Simulation summary

According to SevenNet-l3i5 (machine-learned potential), Al4TeSeP2 (Fmm2) has a formation energy of -0.2 eV per atom. At the HSE03 level, Ba$_2$RuTaO$_6$ (P4/mmm) shows a magnetic moment of 0.1 μB per atom. According to DFT-r2SCAN, AuSb$_4$ (Ccce) has a formation energy of 0.2 eV per atom. According to DFT-PBE, zinc-blende SiGe (-1.5% biaxial strain in the (001) plane) has an energy relative to the unstrained cell of 4.652 meV/atom and a mean in-plane stress, positive in tension of -2.297 GPa. According to GW (G0W0 from PBE), Sn$_2$ZnS$_2$Se (P3m1) has a calculated smallest direct gap of 2.602 eV. At the DFT-PBE level, Ga$_3$P$_2$As (Cc) (-2% biaxial strain in the (001) plane) shows a calculated smallest direct gap of 1.139 eV. According to DFT-PBE, CoNiGeSi (P2$_1$/m) (+2% biaxial strain in the (010) plane, other dimensions held) has a density of states within about 0.2 eV of the Fermi level of 0.391 states/eV per atom. According to DFT-PBE, NbAs (niobium monoarsenide) (I4$_1$md) (on the lattice of NbP) has a lowest optical phonon at the zone centre (negative if imaginary) of 160.2 cm⁻¹. At the PET-OMat-S (machine-learned potential) level, Ga$_4$N$_3$As (P3m1) shows a volume of 14 Å³ per atom. According to DFT-PBE, Y3Sc3InN7 (R3m) (remark: doubtful: it includes the strain energy of another functional's geometry) has a formation energy of -1.7 eV per atom. According to DFT (LDA), Nb$_2$CuAl (Pmmm) (+1% biaxial strain in the (001) plane) (remark: doubtful) has a mean Fermi velocity of 3.435 10⁵ m/s. According to LDA+U, BaSrTiO4 (I4mm) has a volume of 14 Å³ per atom. At the LAK level, PbSi3C2Ge2 (Cmm2) (-1% uniaxial strain along [001]) shows a density of states within about 0.2 eV of the Fermi level of 0.252 states/eV per atom. At the DFT-r2SCAN level, CoCuAl (P3m1) (remark: doubtful) shows a magnetic moment of 0.5 μB per atom. According to DFT-r2SCAN, hexagonal lanthanum sesquioxide has a volume of 16 Å³ per atom. In the lab, La2O3 (Ia-3) shows a volume of 18.62 Å³/atom (diffraction). At the DFT-PBE level, wurtzite InSb (P63mc) shows a volume of 37 Å³ per atom. In the lab, InSb (F-43m) shows a volume of 34.12 Å³/atom (diffraction). At the rev-vdW-DF2 level, orthorhombic stannous selenide (Pnma) (-0.8% biaxial strain in the (100) plane) shows a longest distance from Sn to its first shell of neighbours of 2.822 Å and a strain normal to the (100) plane of 0.352 %. At the PBE+D3(BJ) level, Sb2As2Se3Te3 (Pm) (+2.4% uniaxial strain along [100], other dimensions held) (remark: doubtful: the gap is so narrow that the bands may be crossed or inverted) shows a calculated smallest direct gap of 0.353 eV. At the DFT-r2SCAN level, Sr$_2$HfSnO$_6$ (I4/m) (remark: doubtful: it includes the strain energy of another functional's geometry) shows a formation energy of -3.1 eV per atom. At the DFT-PBE level, SrFe2HfO6 (R3) (+2% biaxial strain in the (0001) plane) (remark: doubtful) shows an electron effective mass of 4.39 electron masses. At the rev-vdW-DF2 level, WZr$_3$Te$_8$ (Imm2) shows a volume of 29 Å³ per atom. According to MACE-MPA-0 (machine-learned potential), hexagonal cadmium(II) telluride (started as wurtzite) has a volume of 37 Å³ per atom. In the lab, CdTe (F-43m) shows a volume of 34.01 Å³/atom (diffraction). According to DFT (LDA), Ga$_4$AlIn$_3$P$_8$ (R3m) has an elastic Debye temperature of 379.3 K. According to MACE-MPA-0 (machine-learned potential), PtNiCuAl (P4mm) has a formation energy of -0.3 eV per atom. According to GFN1-xTB (tight binding), SnSi7 (Pm) has a volume of 23 Å³ per atom. At the MACE-MPA-0 (machine-learned potential) level, YLuO$_3$ (P3m1) (P3m1 order with 17% unlike pairs) shows an energy relative to the P3m1 order with 33% unlike pairs of 0.173 meV/atom. At the DFT-PBEsol level, SnGeSi2O8 (Immm) (at 6 GPa) shows a lowest optical phonon at the zone centre (negative if imaginary) of 129.7 cm⁻¹, a mean electronic relative permittivity of 3.919 and a long-wavelength refractive index (mean over directions) of 1.980. According to DFT (LDA), GeBi2S2Te2 (I-4m2) (at 8 GPa) has a volume of 25 Å³ per atom. At the rVV10+SOC level, HfNi$_2$Si$_2$ (I4/mmm) (+2% biaxial strain in the (001) plane, other dimensions held) shows a density of states within about 0.2 eV of the Fermi level of 0.513 states/eV per atom. According to DFT-PBE, dhcp aluminium has a volume of 16 Å³ per atom. In experiments on Al (Fm-3m), the volume is 16.60 Å³/atom (diffraction). At the MACE-MPA-0 (machine-learned potential) level, K$_2$La$_2$Sb$_2$O (Imm2) shows a bulk modulus of 35 GPa. According to DFT-PBEsol, CuAl$_3$ (C2/m) has a volume of 15 Å³ per atom.